Calculated properties

At the HSE level, chalcopyrite ZnGeAs2 (-3% [100] uniaxial strain) shows a calculated minimum direct energy gap of 0.954 eV, an E_strained − E_unstrained of 4.977 meV per atom and a uniaxial normal stress (compression negative) of -2.268 GPa. Experiment gives unstrained ZnGeAs2 (chalcopyrite, I-42d) a band gap of 1.15 eV (at Γ).
According to vdW-DF3-opt2, HfPt2S6 [R-3] has a hole eff. mass (directional harmonic avg.) of 1.294 mₑ.
At the MACE-MPA-0 (machine-learned potential) level, K3TaSeTe3 [R3m] (+1.6% [1-100] uniaxial strain) shows a lowest zone-center optical phonon frequency (negative if imaginary) of 43.52 cm⁻¹.
At the MACE-MPA-0+D3(BJ) (machine-learned potential) level, Li2TeIBr5 [Cm] shows an incompressibility of 16 GPa.
According to HSE, KAuCl2 [P63/mmc] has a calculated energy gap of 4.94 eV.
At the GGA-PBEsol level, MgAg2TiSe4 [I-4] shows a cell volume per atom of 25.3 Å3/atom.
According to r2SCAN+SOC, Pt2Cu2AsPS4 [Cm] has an electronic density of states near the Fermi level (within about 0.2 eV) of 0.045 states/eV per atom.
According to r2SCAN+SOC, Hf3VN4 [P-6m2] has a cell volume per atom of 10.9 Å3/atom.
At the r²SCAN level, MgInBr3 [Pm-3m] shows a cell volume per atom of 29.5 Å3/atom. As measured, MgInBr3 (Pnma) has a volume of 28.69 Å³/atom (diffraction).
According to PET-OMat-S (machine-learned potential), Sc5Co4Pt [P4/mmm] has a polycrystalline shear modulus in the Voigt-Reuss-Hill approximation of 46.15 GPa, a Young's modulus (Voigt–Reuss–Hill average) of 122.3 GPa, a stiffness matrix element C11 of 163.9 GPa, a stiffness matrix element C12 of 82.40 GPa, a stiffness matrix element C13 of 96.49 GPa and a stiffness matrix element C33 of 169.0 GPa.
According to HSEsol, TaS [P63/mmc] has a lowest zone-center optical phonon frequency (negative if imaginary) of 110.3 cm⁻¹.
At the LAK level, ScAlWO6 [P312] shows a m_e* of 1.31 mₑ.
At the MACE-MPA-0 (machine-learned potential) level, Nb2Se5 [C2/c] shows a ΔE_f of -0.53 eV per atom.
According to rev-vdW-DF2, MgZn4Te2Se3 [Cm] has a cell volume per atom of 26.6 Å3/atom.
At the TM level, ZrHf2SSe5 [P3m1] shows a hole eff. mass (directional harmonic avg.) of 0.278 mₑ.
At the MACE-MPA-0 (machine-learned potential) level, CaCrF6 [R-3m] (remark: without LO-TO splitting) shows a highest phonon wavenumber at q = 0 (without LO–TO splitting) of 579 cm⁻¹.
At the GGA-PBEsol level, NiPtF6 [R-3] (+0.75% isotropic strain within the (10-10) plane) (remark: without LO-TO splitting) shows a highest phonon wavenumber at q = 0 (without LO–TO splitting) of 554 cm⁻¹.
According to HSE, GaAl6P3As4 [C2/m] has a cell volume per atom of 17.3 Å3/atom.
According to DFT-LDA, Sc2ZrIn [Pmm2] has a calculated energy gap of 0.00 eV.
At the r²SCAN level, Mg3Pd3Zn2 [Immm] shows a cell volume per atom of 15.4 Å3/atom.
At the AM05 level, SrAu2SiSSe3 [P1] shows a m_e* of 0.25 mₑ.
According to HSE, HfTi4VN6 [P3m1] has an electronic density of states near the Fermi level (within about 0.4 eV) of 0.367 states/eV per atom.
According to r²SCAN, Al2GaN3 [R3] has a ΔE_f of -1.30 eV per atom.
According to BEEF-vdW, SrMgAgZn [R3m] has a cell volume per atom of 26.8 Å3/atom.
At the DFT-LDA level, Ba2ZrFeO6 [Fm-3m] shows an electronic density of states near the Fermi level (within about 0.2 eV) of 0.471 states/eV per atom, a spin polarization ratio near the Fermi energy of -21.91 % and a maximum site-projected spin moment of 2.393 Bohr magnetons.
At the r²SCAN level, Ba2TiMnSe6 [P-3m1] (+2.25% isotropic strain within the (0001) plane) (remark: not the ground state) shows a lattice parameter along the a axis of 7.209 Å, a c lattice constant of 5.993 Å, a crystal density of 5.241 g/cm³, an average nearest-neighbor distance of 2.710 Å, a shortest center-to-vertex distance in the Ti coordination polyhedron of 2.558 Å and a maximum first-shell Ti–neighbour separation r_max of 2.558 Å.
At the GGA-PBEsol level, BePbSb2 [I-42d] (+2% biaxial strain in the (100) plane) shows an electronic density of states near the Fermi level (within about 0.2 eV) of 0.153 states/eV per atom, an E_strained − E_unstrained of 4.443 meV per atom and an average of the two in-plane principal stresses (tension taken as positive) of 1.244 GPa.
According to PBE0, NaIrTe2 [P63/mmc] (-0.75% isotropic strain within the (0001) plane) has a calculated energy gap of 1.68 eV.
At the HSE level, Ga3AlN2SbP [Cm] (remark: doubtful: the cell and its end members may not have kept one structure) shows a ΔH_mix relative to Ga3AlN2P2 (Cmm2) and Ga3AlN2Sb2 (Cmm2) of 94.73 meV per atom.
According to HSE03, Rb2V2BrCl5 [Amm2] (remark: not the ground state; doubtful: it relaxed to a cell whose proportions differ from the given one's by over 8%) has a maximum site-projected spin moment of 2.636 Bohr magnetons and a ΔH_mix relative to RbVBr3 (P63/mmc) and RbVCl3 (P63/mmc) of 2.102 meV per atom.
According to DFT-LDA, CaMgAu2 [P4/mmm] has an electronic density of states near the Fermi level (within about 0.2 eV) of 0.400 states/eV per atom and an average v_F of 8.250 10⁵ m/s.
At the rev-vdW-DF2 level, AgAlS2 [R-3m] (-1% isotropic strain within the (0001) plane) shows a calculated energy gap of 1.56 eV. When unstrained AgAlS2 (I-42d) is measured, the band gap is 3.13 eV (single crystal, room-temperature gap).